DFT results

InGaAsSb (R3m) was studied in r2SCAN, where its atomic volume equals 28.9 A^3/atom.

Within PET-OMat-S (machine-learned potential), the Fe-Co compound FeCo4 (C2/m) is found to have an atomic volume of 11.0 A^3/atom.

Within r2SCAN, Cd4Te3Se (P-43m) is found to have an atomic volume of 33.6 A^3/atom.

the Pt-Pd compound Pt2Pd3 (Immm) was studied in PBEsol, where its atomic volume equals 14.6 A^3/atom.

NaAsF6 (Fm-3m) was studied in PBEsol, where its atomic volume equals 16.7 A^3/atom.

As measured, Ge (Fd-3m) has a volume of 22.64 Å³/atom (298 K, diffraction). diamond-cubic Ge (Fd-3m) was studied in LDA, where its atomic volume equals 21.8 A^3/atom.

Ga3AlN4 (Pm) was studied in GFN1-xTB (tight binding), where its atomic volume equals 12.8 A^3/atom.

Measurements on TiO2 (P42/mnm) find a volume of 10.41 Å³/atom (diffraction). rutile (TiO2) was studied in PET-MAD-S 1.6 (machine-learned potential), where its atomic volume equals 10.4 A^3/atom.